Simulation summary

crystal	symmetry	case	expt.	theory	remark	result
Sn3GeSi2N8	Pm	+2% uniaxial strain parallel to [001]	-	SevenNet-0 (machine-learned potential)	-	strain energy Es 2.124 meV atom⁻¹; uniaxial normal stress (compression negative) 2.491 GPa
Pt2PdCoGe2Si2	I4mm	+1.5% biaxial (001) strain at constant perpendicular cell length	-	PET-OMAD-S (machine-learned potential)	-	strain energy Es 6.703 meV atom⁻¹; average in-plane stress (σxx + σyy)/2 (tensile > 0) 4.853 GPa
WMoSe4	-	sheet	-	SCAN	-	calculated direct band gap 1.664 eV
MnCrS2	Imm2	-	-	MACE-MPA-0 (machine-learned potential)	-	ΔEf -0.5 eV per atom
Zn7HgSeTe7	Pm	-	-	PET-OMat-S (machine-learned potential)	-	compression modulus 42 GPa
YO	F-43m	+2% biaxial (110) strain at constant perpendicular cell length	-	DFT-PBE	-	density of states within about 0.2 eV of the Fermi energy 0.808 states/eV per atom; average band velocity magnitude at EF 3.765 10⁵ m/s; strain energy Es 11.03 meV atom⁻¹; average in-plane stress (σxx + σyy)/2 (tensile > 0) 4.506 GPa
Zn4HgTe5	I-4	-	-	LAK	-	calculated VBM–CBM gap 1.4 eV
wurtzite ZnO	P63mc	biaxially strained by -1.6% in the (0001) plane	ZnO (P63mc): highest zone-centre phonon = 552 cm⁻¹ (the silent B1 mode, at 10 K, by inelastic neutron scattering, on a single crystal)	Tersoff (force field)	without LO-TO splitting	highest-frequency Γ mode without LO–TO splitting 677 cm⁻¹
VNb3O8	Cmmm	-	-	DFT-HSE06	not the ground state	net magnetic moment μ 0.3 μB/atom
Fe2PtPd	P4/mmm	-	-	WC	-	density of states within about 0.4 eV of the Fermi energy 0.775 states/eV per atom; spin polarization near EF -49.65 %; maximum local spin moment 2.994 Bohr magnetons
CuCaAlAs2	Pmmm	-	-	PET-OMat-S (machine-learned potential)	without LO-TO splitting	highest-frequency Γ mode without LO–TO splitting 228 cm⁻¹
PbSi2CGe2	P3m1	-	-	DFT-PBEsol	-	volume 18 Å³/atom
Ti2Sn2TeS3Se4	-	sheet	-	DFT-PBEsol	doubtful	workfunction 5.8 eV
In2Ga3AlN6	P3m1	-	-	GFN1-xTB (tight binding)	-	lowest optical-branch frequency at the BZ center (negative for an imaginary mode) 42.18 cm⁻¹
Ga3InN4	Pm	-	In0.25Ga0.75N (alloy, wurtzite, P63mc): band gap = 2.71 eV (film, spectroscopic ellipsometry)	PBE0@PBE	-	calculated VBM–CBM gap 2.6 eV
AsMn2SbO6	R3m	biaxially strained by -1.5% in the (0001) plane	-	PET-OMat-S (machine-learned potential)	-	strain energy Es 4.123 meV atom⁻¹; average in-plane stress (σxx + σyy)/2 (tensile > 0) -3.281 GPa
dhcp Al	-	-	Al (Fm-3m): volume = 16.60 Å³/atom (diffraction)	MACE-MPA-0 (machine-learned potential)	-	volume 16 Å³/atom
PbB2SiO6	R-3	at the lattice parameters of PbB2GeO6	-	DFT-PBEsol	-	calculated direct band gap 4.467 eV
Zr2Hf3C5	C2/m	-	-	DFT-PBE	-	calculated VBM–CBM gap 0.0 eV
Cu2ScAlO4	C2/m	-1% uniaxial strain along [010]	-	DFT-PBEsol	-	strain energy Es 0.818 meV atom⁻¹; uniaxial normal stress (compression negative) -2.091 GPa
Mo2W3C5	Cm	-	-	DFT-PBE	-	density of states within about 0.2 eV of the Fermi energy 0.175 states/eV per atom
Cu3Sr2O4Cl2	I4/mmm	-	ordered moment = 0.8 μB (single crystal, for Cu, 10 K, neutron diffraction)	DFT-PBEsol	-	density of states within about 0.4 eV of the Fermi energy 0.241 states/eV per atom; spin polarization near EF 8.15 %; maximum local spin moment 0.461 Bohr magnetons
tetragonal HfO2	-	biaxially strained by +1% in the (110) plane	unstrained HfO2 (phase not stated): smallest direct gap = 5.9 eV	DFT-PBE	-	calculated direct band gap 4.730 eV
calcite-type CdCO3	-	-	-	revPBE	-	calculated VBM–CBM gap 2.6 eV
Y2Tl2S3O	Pm	at the lattice parameters of K2Y2S3O	-	DFT-r2SCAN	-	electron effective mass m* 0.66 mₑ
CdSnSeTe	Pmn21	-	-	rev-vdW-DF2	-	calculated density 6.078 g cm⁻³; mean nearest-neighbor separation 2.795 Å; a-axis length 4.455 Å; unit cell dimension b 11.52 Å; c lattice constant 4.660 Å; ⟨dNN⟩ (Cd site, 3-fold coordination) 2.699 Å
cubic double perovskite AlSr2SbO6	-	external pressure of 15 GPa	-	PBE+D4	-	volume 11 Å³/atom
PtZn3Se3Te	P4/mmm	-	-	RPBE	doubtful	density of states within about 0.2 eV of the Fermi energy 0.245 states/eV per atom
W2GeSi3	C2/m	+1% uniaxial strain along [100]	-	DFT-PBEsol	-	density of states within about 0.4 eV of the Fermi energy 0.170 states/eV per atom; strain energy Es 1.998 meV atom⁻¹; uniaxial normal stress (compression negative) 4.567 GPa
GeC	R-3m	-	-	PBE0@PBE	-	calculated VBM–CBM gap 1.7 eV
AgNaO	I4/mmm	-	-	DFT-PBEsol	-	directionally averaged hole effective mass (harmonic mean) 3.383 mₑ
Mo3C2P	R32	biaxially strained by +1% in the (0001) plane	-	DFT-PBE	-	volume 12 Å³/atom